| Compound | Symmetry | System | Functional | Remark | Result | measured |
|---|---|---|---|---|---|---|
| monoclinic AlNbO4 | C2/m | - | DFT-HSE06 | - | magnetic moment per atom 0.00 Bohr magnetons per atom | - |
| Bi$_4$Ni$_2$O$_9$ (bismuth nickel oxide) | P2$_1$/c, monoclinic | temperature: 300 | Boltzmann equation in PET-OMat, on a structure that the potential relaxed and DFT didn't | - | MLIP-BTE ⟨κ$_{lat}$⟩ at 300 K 0.91 W/mK; average isotopically pure lattice thermal conductivity at 300 K (BTE, machine-learning potential) 0.91 W/mK; average phonon linewidth as a percentage of frequency at 300 K from a BTE calculation with a machine learning potential (MLP) 6.81 %; MLIP-BTE fraction of phonon thermal conductivity arising from intermode tunneling at 300 K 57.89 %; τ$_{4ph}$⁻¹/τ$_{tot}$⁻¹ for heat-carrying phonons at T = 300 K (machine-learned potential, Boltzmann equation) 15.1 %; mean free path above which phonons carry half of the heat at 300 K (Boltzmann transport, machine-learned potential) 8.5 nm | - |
| SnSiAs$_2$ | R3m, rhombohedral | - | r2SCAN+rVV10 | - | magnetic moment per atom 0.00 Bohr magnetons per atom | - |
| GaZn$_2$SbO$_6$ | R3, rhombohedral | temperature: 300, bands: hse06, carriers: electrons, doping: 19 | derived from HSE06 and from r2SCAN's bands fitted to HSE06's (with spin-orbit coupling) | - | calculated band gap with SOC 3.48 eV | - |
| AlCr$_4$SiB$_4$ | P2/m, monoclinic | - | DFT-r2SCAN | - | calculated density 5.63 g cm⁻³; energy relative to competing phases 19 meV/atom; atomization energy per atom 5.06 eV per atom; N(E$_F$) 0.26 per eV per atom | - |
| SrPb$_3$Cu$_8$O$_8$ (strontium lead copper oxide) | P$\bar{1}$, triclinic | temperature: 300 | r2SCAN+U | - | maximum directional κ$_L$ at 300 K from the r2SCAN+U phonon Boltzmann transport equation 1.74 W/mK; orientation-averaged κ$_{ph}$ at 300 K with all elements monoisotopic (Boltzmann transport, r2SCAN with a Hubbard U correction) 1.42 W/mK; relative weight of four-phonon processes in the scattering of heat-conducting phonons at 300 K (r2SCAN+U Boltzmann transport) 16.3 %; Λ$_{50}$ (r2SCAN+U phonon BTE, 300 K) 19.9 nm; r2SCAN+U phonon thermal conductivity in the a direction at 300 K from Boltzmann transport theory 1.38 W/mK; lattice thermal conductivity along the b axis at 300 K (BTE, r2SCAN+U) 1.39 W/mK | - |
| HfSnS3 | P21/c | - | G0W0@r2SCAN (with r2SCAN's spin-orbit coupling added) | - | calculated E$_g$^dir (G0W0+SOC) 2.09 eV; smallest vertical gap minus band gap by single-shot GW including spin-orbit effects 0.00 eV | - |
| Sc$_6$Zr$_2$HC$_6$O | Fm$\bar{3}$m, cubic | - | DFT-PBEsol | - | heat of formation -1.04 eV per atom | - |
| KMg3GeAs | P4/nmm | - | DFT-r2SCAN | - | atomic volume 24.0 A^3/atom | - |
| LiVO$_3$ (lithium vanadium oxide) | R3c, rhombohedral | (11$\bar{2}$3) surface plane | DFT-r2SCAN | - | surface energy σ 0.72 J m-2 | - |
| Th3SnO8 | Pca21 | (111) surface | DFT-r2SCAN | - | surface energy σ 1.34 J m-2 | - |
| β-WSnO$_4$ | - | - | r2SCANh, of the electrons alone, at long wavelengths | - | Δn 0.000; refractive index n 1.967 | - |
| Ba$_3$Lu$_4$O$_9$ (barium lutetium oxide) | R3, rhombohedral | - | DFT-HSE06 | - | calculated E$_g$^dir 5.00 eV | band gap = 5.64 eV (powder, diffuse reflectance) |
| W2Se3S | P3m1 | - | DFT-HSE06 | - | calculated E$_g$^dir 1.65 eV | - |
| RbTeO$_3$ | C2/c, monoclinic | (11$\bar{2}$) surface plane | DFT-r2SCAN | - | IP 4.47 eV | - |
| GaZnLaAs$_2$O | P$\bar{3}$m1, trigonal | temperature: 300 | Boltzmann equation in PET-MAD, on a structure that the potential relaxed and DFT didn't | - | MLIP-BTE ⟨κ$_{lat}$⟩ at 300 K 4.97 W/mK; MLIP-BTE lattice thermal conductivity κ$_L$ in the best-conducting direction at 300 K 7.03 W/mK; κ$_L$ along the lowest-κ direction at 300 K (MLIP, BTE) 0.83 W/mK; κ$_L$ anisotropy (max/min) at 300 K from the phonon BTE with an ML potential 8.51; average isotopically pure lattice thermal conductivity at 300 K (BTE, machine-learning potential) 5.05 W/mK; average phonon linewidth as a percentage of frequency at 300 K from a BTE calculation with a machine learning potential (MLP) 1.78 % | - |
| Y-Pd compound YPd | Cmcm, orthorhombic | - | r2SCAN, from the Fermi surface | - | average unscreened plasma frequency 4.76 eV | - |
| AlP (aluminum phosphide) | P4$_2$/mnm, tetragonal | compare: structure | PBEsol against the same structure relaxed again | - | PBEsol energy relative to the lower-energy structure in its trial report 71 meV/atom | - |
| TaSi$_2$P$_4$ | R3m, rhombohedral | - | r2SCAN+D4 | the magnetic order is undecided | magnetic moment per atom 0.05 Bohr magnetons per atom | - |
| BeSnP$_2$O$_8$ | C2, monoclinic | - | DFT-r2SCAN | - | atomic volume 10.9 A^3/atom | - |
| VF$_3$ (vanadium fluoride) | Cmcm, orthorhombic | - | DFT-r2SCAN | the magnetic order is undecided | maximum local magnetic moment 1.53 Bohr magnetons; μ_0M_s 0.40 T | - |
| VCr3B8 | Pm | - | DFT-PBEsol | - | calculated energy band gap 0.00 eV | - |
| GaCu$_{32}$Li$_{16}$Ge$_3$Si$_{12}$ | Fmmm, orthorhombic | - | r2SCAN, for the best-conducting or the mean polarisation | - | lowest plasmon energy (best-conducting or mean polarization) 2.15 eV | - |
| Ca-Au compound CaAu$_2$ | Imma, orthorhombic | - | phonons alone in r2SCAN, at 300 K | - | electron mean free path λ at 300 K (r2SCAN) 12.7 nm | - |
| PdRe$_2$O$_8$ (palladium rhenium oxide) | C2/c, monoclinic | - | DFT-HSE06 | - | calculated energy band gap 3.10 eV | - |
| Bi$_2$OSe$_2$ | P4/nmm, tetragonal | - | r2SCAN+rVV10 | - | heat of formation -0.74 eV per atom | - |
| BiMnHfO$_5$ (bismuth manganese hafnium oxide) | Pbam, orthorhombic | - | r2SCAN+U | - | calculated density 8.25 g cm⁻³; energy relative to competing phases 80 meV/atom | - |
| CsCl-type InPd | - | wavelength: 633, thickness: 10 | PBEsol, from the optical spectrum | - | intraband plasma frequency 7.79 eV | - |
| Be4Si2PN7 | C2 | - | DFT-r2SCAN | - | shear modulus G 191 GPa; elastic modulus 452 GPa | - |
| Li-Au-Tl compound LiAu$_2$Tl | Pmma, orthorhombic | (101) surface plane | DFT-r2SCAN | perhaps lowered by a distortion | surface energy σ 0.42 J m-2 | - |
| Ni$_2$CrMoO$_8$ (nickel chromium molybdenum oxide) | Amm2, orthorhombic | (010) surface plane | DFT-r2SCAN | - | surface energy σ 0.93 J m-2 | - |
| cubic ThBaO$_3$ | - | - | DFT-r2SCAN | - | heat of formation -3.53 eV per atom | - |